Calculated properties

| Formula | Symmetry | Case | Functional | Remark | Result | experiment |
|---|---|---|---|---|---|---|
| Ge3Si3N8 | P-6 | Al substituting for Si, 1 in 6 | r2SCAN | doubtful: it includes the strain energy of another functional's geometry | substitution energy E_sub 1.31 eV | - |
| TaNb2CN2 | Immm | (001) surface, 4.7 Å film | PBEsol | - | N(E) within ~0.2 eV of EF 0.481 states/eV per atom | - |
| WMo2Ge4Si2 | C2/m | - | SevenNet-l3i5 (machine-learned potential) | - | softest optical mode frequency at q = 0 (negative if unstable) 98.44 cm⁻¹ | - |
| beryllium (Be) | P6₃/mmc, #194 | (112̄0) facet, 13.6 Å film | r2SCAN | - | N(E) within ~0.2 eV of EF 0.078 states/eV per atom | - |
| AlAsPdTi | Pmn2₁, #31 | Zn(Pd), 25% Zn | PBE | - | a-axis lattice constant 3.563 Å; unit cell dimension b 5.822 Å; c-axis lattice parameter 6.634 Å; average distance from the impurity site to the 10 nearest atoms 2.860 Å; per-atom volume change ΔV/V0 0.590 % | - |
| calcite-type gallium borate | - | Si(B), 1 in 8 | PBEsol | - | substitution energy E_sub 2.56 eV | - |
| ZnTe | F-43m | (110) surface, 10.9 Å film | PBE+D3(BJ) | - | VBM depth below vacuum 5.12 eV | ionisation energy 5.76 eV ((110) face) |
| AlGaSe₈V₂ | C2, #5 | - | PBE0 | - | computed band gap Eg 1.59 eV | - |
| BN | P-6m2 | sheet, 1 layer | HSE06 | - | electron affinity 1.00 eV | BN (cubic, F-43m): electron affinity -0.3 eV |
| La2LuScO6 | P3m1 | - | HSE03 | doubtful: it includes the strain energy of another functional's geometry | excess enthalpy over a mechanical mixture of P3m1 LaLuO₃ and P3m1 LaScO₃ 4.943 meV atom⁻¹ | - |
| Cd₃S₄Se₂Zn₃ | P3m1, #156 | - | PBEsol | - | E_form -0.65 eV/atom | - |
| C₂GeSi | - | 2D sheet | revTPSS | - | electron affinity 2.55 eV | - |
| Al₂GaInO₆ | Cm, #8 | In(Al)× (site 1 of 2), 30-atom cell, from the pure elements | MACE-MPA-0 (machine-learned potential) | - | formation energy 4.30 eV | - |
| rhombohedral chromium tribromide | - | 2D sheet, 2 layers | TPSS | - | highest spin magnetic moment among all atomic sites 2.936 Bohr magnetons | - |
| rock-salt barium selenide | Fm3̄m, #225 | (110) facet, 9.3 Å film | HSE06@PBE | - | VBM depth below vacuum 4.54 eV | BaSe (cubic, Fm-3m): ionisation energy 4.7 eV (298 K, photoelectric threshold) |
| CoNiSi₂Ti₂ | Pmn2₁, #31 | - | PBEsol | - | N(E) within ~0.4 eV of EF 0.709 states/eV per atom | - |
| Co₂NiSi₆ | I4/mmm, #139 | - | MACE-MPA-0 (machine-learned potential) | - | E_form -0.46 eV/atom | - |
| HgZnSe2 | R3m | (11-20) surface, 4.1 Å film | LDA | - | electron affinity 3.90 eV | - |
| Al₄GaP₅ | Cm, #8 | - | PBEsol | - | computed widest band gap in the vicinity of the Fermi level 1.427 eV; computed energy separation between the highest filled and lowest empty states 1.427 eV | - |
| C54 TiSi2 | Fddd | (100) surface, 3.6 Å film | PBE | - | surface energy γ 1.90 J/m^2 | - |
| B₄HfTa | Immm, #71 | - | PBEsol | - | calculated density 11.92 g/cm3; average nearest-neighbor distance ⟨dNN⟩ 2.012 Å; a-axis lattice constant 3.111 Å; unit cell dimension b 5.376 Å; c-axis lattice parameter 6.711 Å; average distance from Hf to its 12 nearest neighbors 2.456 Å | - |
| C₂TaTi | R3̄m, #166 | - | MACE-MPA-0 (machine-learned potential) | - | E_form -0.80 eV/atom | - |
| NiPd | R3̄m, #166 | (101̄1) facet, 9.3 Å film | MACE-MPA-0 (machine-learned potential) | - | surface energy γ 1.60 J/m^2 | - |
| GaInSSe | - | 2D sheet | PBE+D4 | doubtful: it includes the strain energy of another functional's geometry | E_form -0.49 eV/atom | - |
| NbW2MoSe8 | Pmm2 | - | LDA | - | N(E) within ~0.4 eV of EF 0.254 states/eV per atom | - |
| PtRh | P4/mmm, #123 | - | PBEsol | - | V/N 14.2 Å³ per atom | - |
| Ge₅Si | Imm2, #44 | - | PET-OMAD-S (machine-learned potential) | - | V/N 22.2 Å³ per atom | - |
| Ti6GaPb | P-6m2 | neutral Ga-on-Ti antisite (site 1 of 2), 24-atom cell | PBE | - | N(E) within ~0.4 eV of EF 1.200 states/eV per atom | - |
| WMoN2 | P63/mmc | - | PBE | - | N(E) within ~0.4 eV of EF 0.363 states/eV per atom | - |
| rutile hafnium oxide | - | (001) facet, 8.0 Å film | PBE | - | VBM depth below vacuum 5.21 eV | - |
| AlCuNb₂ | Pmmm, #47 | Nb(Al)×, 32-atom cell, from the pure elements | AM05 | doubtful: it includes the strain energy of another functional's geometry | formation energy 1.16 eV | - |
| NbMo5 | - | (100) film, about 8 Å thick ({111} on the underlying cubic axes) | PBE | - | workfunction 3.95 eV | - |